Calculated properties

[evGW0@r2SCAN] wurtzite InP (space group P63mc), Sb substituting for In, 1 in 24 (remark: doubtful): calculated widest DOS gap near the Fermi level EF = 0.612 eV; vs measured: InP (P63mc): band gap 1.42 eV (nanostructure, 300 K, photoluminescence)
[MN15] Cs5Nb2S4Cl9 (space group Immm, orthorhombic), Zr_Nb, 1 in 4: calculated widest DOS gap near the Fermi level EF = 3.957 eV, calculated energy of the lowest unoccupied state relative to the highest occupied state = 3.957 eV, total spin magnetic moment of the cell = 1 μB, highest spin magnetic moment among all atomic sites = 0.701 μB
[HSE06] Ga2AlAsSb2 (space group Pm, monoclinic), Mg_Ga (site 1 of 4), 1 in 8: calculated widest DOS gap near the Fermi level EF = 0.364 eV, calculated energy of the lowest unoccupied state relative to the highest occupied state = 0.000 eV
[r2SCAN0] α-phosphorus(V) nitride (space group C2/c, monoclinic), As_N (site 2 of 3), 1 in 20: calculated widest DOS gap near the Fermi level EF = 4.330 eV, calculated energy of the lowest unoccupied state relative to the highest occupied state = 4.330 eV; vs measured: P3N5 (amorphous): optical gap 5.1 eV (film, approximate value)
[HSE06] In3Al3P4As2 (space group P3m1, trigonal), S_P (site 4 of 4), 1 in 12: calculated widest DOS gap near the Fermi level EF = 1.101 eV, calculated energy of the lowest unoccupied state relative to the highest occupied state = 0.000 eV
[r2SCANh] Hf5S5Se3Te2 (space group Cm), neutral Se-on-Te antisite (site 1 of 2), 30-atom cell: calculated widest DOS gap near the Fermi level EF = 0.926 eV, calculated energy of the lowest unoccupied state relative to the highest occupied state = 0.926 eV
[HSE06] RbTlZn2Sb2 (space group P-3m1, trigonal), neutral Tl_Rb, 24-atom cell: calculated widest DOS gap near the Fermi level EF = 1.119 eV, calculated energy of the lowest unoccupied state relative to the highest occupied state = 1.119 eV
[HSE06] Ag2SnSiTe4 (space group Fmm2), Cu substituting for Sn, 1 in 4: calculated widest DOS gap near the Fermi level EF = 0.609 eV, calculated energy of the lowest unoccupied state relative to the highest occupied state = 0.000 eV
[LDA] In3GaAl2P6 (space group Cm), neutral Al vacancy (site 1 of 2), 36-atom cell: calculated widest DOS gap near the Fermi level EF = 0.496 eV, calculated energy of the lowest unoccupied state relative to the highest occupied state = 0.000 eV
[mBEEF] BaMgH4 (space group Cmcm, orthorhombic), Bi_Mg, 1 in 8: calculated widest DOS gap near the Fermi level EF = 1.004 eV, calculated energy of the lowest unoccupied state relative to the highest occupied state = 0.344 eV
[HSE06] ε-indium sulphide, Re_In, 1 in 12 (remark: doubtful): calculated widest DOS gap near the Fermi level EF = 0.614 eV; vs measured: undoped In2S3 (I41/amd): band gap 2.1 eV
[DD-RSH-CAM] Bi2TeO5 (space group Aem2, orthorhombic): calculated widest DOS gap near the Fermi level EF = 3.798 eV, calculated energy of the lowest unoccupied state relative to the highest occupied state = 3.798 eV; vs measured: band gap 3.21 eV
[r2SCAN+rVV10] BaN3Cl (space group P21/m, monoclinic): calculated widest DOS gap near the Fermi level EF = 4.465 eV, calculated energy of the lowest unoccupied state relative to the highest occupied state = 4.465 eV
[r2SCAN+rVV10] distrontium stannate (Sr2SnO4) (space group Pbam, orthorhombic): calculated widest DOS gap near the Fermi level EF = 3.036 eV, calculated energy of the lowest unoccupied state relative to the highest occupied state = 3.036 eV; vs measured: Sr2SnO4 (Cmce): optical gap 4.6 eV (roughly, at an unstated temperature, by optical absorption)
[HSE06] MgMoN2 (space group P63/mmc, hexagonal), Pd_Mg, 1 in 8: calculated widest DOS gap near the Fermi level EF = 0.786 eV
[GW (G0W0 from r2SCAN)] MgInAlSe4 (space group I-4, tetragonal): calculated widest DOS gap near the Fermi level EF = 3.201 eV, calculated energy of the lowest unoccupied state relative to the highest occupied state = 3.201 eV